Calculated properties

Q: What does MACE-MPA-0 (machine-learned potential) give for GaAlO$_3$ in No. 160 (under biaxial strain of -1.6% in the (11$\bar{2}$0) plane)?
A: The V/N is 9.6 Å3/atom.

Task: estimate the DFT (PBE) result for Ti$_3$Pd$_4$NiSi$_8$ in No. 6 (ε_[100] = -1%, uniaxial).
Answer: V/N 14.6 Å3/atom

Q: What does PBE+U give for VS$_2$O$_6$ in No. 14?
A: The V/N is 15.1 Å3/atom.

Task: estimate the PBE+U result for RbGdSiS$_4$ in No. 4.
Answer: V/N 27.0 Å3/atom

Task: estimate the AM05 result for ordered Ta$_{0.5}$Nb$_{0.5}$O$_2$ in No. 65.
Answer: V/N 11.7 Å3/atom

Task: estimate the DFT (PBEsol) result for ScCd$_2$ in No. 191 (at a pressure of 3 GPa).
Answer: V/N 19.9 Å3/atom

Task: estimate the PW91 result for In$_4$P$_2$AsSb in No. 115.
Answer: V/N 29.3 Å3/atom

Task: estimate the GFN1-xTB (tight binding) result for CoNi$_2$Si$_6$ in No. 71 (under biaxial strain of +3% in the (001) plane).
Answer: V/N 14.7 Å3/atom

Q: What does rev-vdW-DF2 give for In$_2$NP in No. 187?
A: The V/N is 21.5 Å3/atom.

Q: What does r2SCAN+rVV10 give for PbCdSSe in No. 160 (under biaxial strain of -1.5% in the (0001) plane)?
A: The V/N is 24.0 Å3/atom.

Q: What does r2SCAN+rVV10 give for ZrN in No. 194?
A: The V/N is 12.5 Å3/atom.
In the lab, ZrN (Fm-3m) shows a volume of 11.99 Å³/atom (diffraction).

Q: What does PET-OMat-S (machine-learned potential) give for ordered Mg$_{0.5}$Cd$_{0.5}$S in No. 166 (under biaxial strain of +1.5% in the (0001) plane)?
A: The V/N is 19.8 Å3/atom.

Task: estimate the GFN1-xTB (tight binding) result for SnSi$_5$C$_6$ in No. 156.
Answer: V/N 11.6 Å3/atom

Task: estimate the DFT (PBEsol) result for ordered Cd$_{0.5}$Zn$_{0.5}$Te in No. 115 (under biaxial strain of +1.2% in the (110) plane).
Answer: V/N 31.2 Å3/atom

Q: What does DFT (PBEsol) give for GeTaCSn in No. 156?
A: The V/N is 19.0 Å3/atom.

Task: estimate the SevenNet-l3i5 (machine-learned potential) result for IrVO$_4$ in No. 113 (remark: doubtful: it relaxed to a cell whose proportions differ from the given one's by over 8%).
Answer: V/N 10.7 Å3/atom

Task: estimate the DFT (PBEsol) result for zinc-blende MnN (under biaxial strain of -1% in the (110) plane).
Answer: V/N 9.3 Å3/atom

Task: estimate the DFT (PBEsol) result for ZrTi2FeNi2 in P21/m (+1% biaxial strain in the (001) plane).
Answer: V/N 14.1 Å3/atom

Task: estimate the DFT (PBE) result for LiNiPO$_4$ in No. 148.
Answer: V/N 11.3 Å3/atom
Experimentally, LiNiPO4 (Pnma) has a volume of 9.81 Å³/atom (diffraction).

Task: estimate the DFT (r2SCAN) result for bcc Mo.
Answer: V/N 15.6 Å3/atom
Experiment gives it a volume of 15.59 Å³/atom (diffraction).

Q: What does DFT (PBEsol) give for CuGaSe$_2$ in No. 123?
A: The V/N is 17.9 Å3/atom.
Measurements on CuGaSe2 (I-42d) find a volume of 21.76 Å³/atom (293 K, diffraction).

Task: estimate the rigid-ion Morse (force field) result for ordered Sn$_{0.25}$Si$_{0.75}$O$_2$ in No. 25.
Answer: V/N 9.2 Å3/atom

Task: estimate the DFT (r2SCAN) result for LaPbAlZrO$_6$ in No. 216.
Answer: V/N 12.5 Å3/atom

Task: estimate the rSCAN result for SnSi$_2$O$_6$ in No. 21.
Answer: V/N 16.1 Å3/atom

Task: estimate the DFT (PBE) result for hcp Ru in No. 194.
Answer: V/N 13.7 Å3/atom
Experiment gives it a volume of 13.55 Å³/atom (diffraction).

Q: What does DFT (PBEsol) give for BaSrTi$_2$O$_6$ in No. 160?
A: The V/N is 12.4 Å3/atom.

Task: estimate the MEAM (force field) result for fcc Cu.
Answer: V/N 11.8 Å3/atom
Experiment gives it a volume of 11.81 Å³/atom (diffraction).

Q: What does PET-MAD-S 1.6 (machine-learned potential) give for PbGe3 in P63mc?
A: The V/N is 27.6 Å3/atom.

Q: What does revPBE+D3 give for wurtzite HgSe in P63mc?
A: The V/N is 29.3 Å3/atom.
As measured, HgSe (F-43m) has a volume of 28.15 Å³/atom (diffraction).

Q: What does DFT (r2SCAN) give for TiMoGe$_2$ in No. 187?
A: The V/N is 15.9 Å3/atom.

Q: What does DFT-LDA give for 2H-WSe2 in P63/mmc?
A: The V/N is 19.5 Å3/atom.
Measurements on it find a volume of 20.26 Å³/atom (diffraction).

Task: estimate the DFT (PBE) result for GeZn2PAs in P4mm.
Answer: V/N 20.8 Å3/atom